When CaHSI (P63mc) is calculated with r²SCAN+rVV10, the ρ is 3.08 g cm⁻³, the energy above the lowest-energy combination of other phases is 15 meV per atom and the cohesion energy is 3.63 eV per atom.
When Cs5AuSn4 (R-3) (no spin) is calculated with r2SCAN, the volume per atom is 52.3 Å3/atom.
We ran r2SCAN on Na2Li2PbO4 (C2, monoclinic) and found that its mass of O2 liberated in step 1 per unit mass of starting material is 4.8 %.
When ReMnB (Pnma, orthorhombic) is calculated with PBE, the ρ is 13.55 g cm⁻³, the energy above the lowest-energy combination of other phases is 47 meV per atom, the cohesion energy is 6.28 eV per atom and the total DOS at the Fermi energy is 0.59 per eV per atom.
We ran r2SCAN on barium calcium carbonate (R-3, rhombohedral) and found that its ρ is 3.48 g cm⁻³, its energy above the lowest-energy combination of other phases is 18 meV per atom and its cohesion energy is 6.07 eV per atom. When BaCa(CO3)2 (barytocalcite, P21/m) is measured, the density is 3.65 g/cm³.
We ran r2SCAN on nickel germanate (Fd-3m, cubic) and found that its calculated direct gap Eg^dir is 2.36 eV.
When Co2MnS6 (P21/c) is calculated with PBE, the ρ is 4.91 g cm⁻³, the energy above the lowest-energy combination of other phases is 26 meV per atom, the cohesion energy is 4.01 eV per atom and the total DOS at the Fermi energy is 0.39 per eV per atom.
We ran r2SCAN on lithium iron arsenide (Pnma, orthorhombic) and found that its volume per atom is 15.2 Å3/atom. Measurements on LiFeAs (P4/nmm) find a volume of 14.94 Å³/atom (100 K, diffraction).
When TiMnCo2As2 (Pmn21, orthorhombic) is calculated with r2SCAN, the formation energy is -0.51 eV per atom.
We ran r2SCAN on CsZnAlP2 (I-4m2, tetragonal) and found that its formation energy is -0.66 eV per atom.
We ran r²SCAN+U on NaMn4O8 (P41, tetragonal) and found that its calculated direct gap Eg^dir is 0.28 eV.
When CaYCuS3 (Cmcm) is calculated with HSE06, the formation energy is -1.79 eV per atom.
We ran r²SCAN+rVV10 on lithium cuprate (Immm, orthorhombic) and found that its ρ is 3.79 g cm⁻³, its energy above the lowest-energy combination of other phases is -28 meV per atom and its cohesion energy is 4.19 eV per atom. As measured, it has a density of 3.68 g/cm³ (single crystal, X-ray diffraction).
When Ca2ZnWO6 (R3, rhombohedral) is calculated with HSE06, the formation energy is -2.49 eV per atom.
When Tl2CuMoF6 (Fm-3m) is calculated with r²SCAN+U, the volume per atom is 15.6 Å3/atom.
When Zn2AlAsN4 (I-4, tetragonal) is calculated with r²SCANh, the volume per atom is 11.1 Å3/atom.
We ran r2SCAN on RbSb2F7 (C2/m) and found that its formation energy is -2.60 eV per atom.
We ran r2SCAN on Sc5GeSi2 (Cmcm, orthorhombic) and found that its magnetic moment per atom is 0.00 μB per atom.
When MnGe2 (I4/mcm) is calculated with r2SCAN, the maximum on-site magnetic moment is 2.69 μ_B, the μ_0M_s is 0.00 T, the magnitude of the spin polarisation of the Fermi-level density of states is 0.0 % and the lowest energy among non-FM spin configurations, referenced to FM is -17.7 meV per magnetic atom.
We ran r²SCAN+rVV10 on ordered Sb2Se0.5S2.5 (P1, triclinic) and found that its formation energy is -0.27 eV per atom.
We ran PBE on Pd6Ga2Si (P-62m, hexagonal) and found that its bulk elastic modulus is 153 GPa.
When RbZn4SiSb2 (P4/mmm, tetragonal) is calculated with r²SCAN+rVV10, the magnetic moment per atom is 0.00 μB per atom.
We ran r2SCAN on Na2LiPd3 (P63/mmc) and found that its shear elastic modulus is 30 GPa and its elastic modulus is 79 GPa.
We ran HSE06 on Y2Pd3Te3 (Cc) and found that its calculated VBM–CBM gap is 1.10 eV.
When LiAgSe (P1, triclinic) is calculated with r2SCAN, the ρ is 5.43 g cm⁻³, the energy above the lowest-energy combination of other phases is 13 meV per atom and the cohesion energy is 3.09 eV per atom.
We ran r2SCAN on brannerite UTi2O6 (metal: Li) and found that its cathodic limit vs. Li is 1.63 V and its Li capacity of the first reduction step is 62 mAh/g.
When Cs2KCo2O5 (Cm) is calculated with r²SCAN+U, the ρ is 3.59 g cm⁻³ and the energy above the lowest-energy combination of other phases is 43 meV per atom.
When CdZnNCl (Pnma, orthorhombic) is calculated with r2SCAN, the magnetic moment per atom is 0.00 μB per atom.
We ran PBE on Na2Cu2TiSe4 (Cm, monoclinic) and found that its formation energy is -0.86 eV per atom.
When NaLiSn2S5 (Ama2, orthorhombic) is calculated with r2SCAN, the formation energy is -0.80 eV per atom.
When RbNiO2 (I-42d, tetragonal) is calculated with r²SCAN+U, the ρ is 4.56 g cm⁻³ and the energy above the lowest-energy combination of other phases is 55 meV per atom.
When IrTeI (C2/m, monoclinic) is calculated with r²SCAN+rVV10, the magnetic moment per atom is 0.00 μB per atom.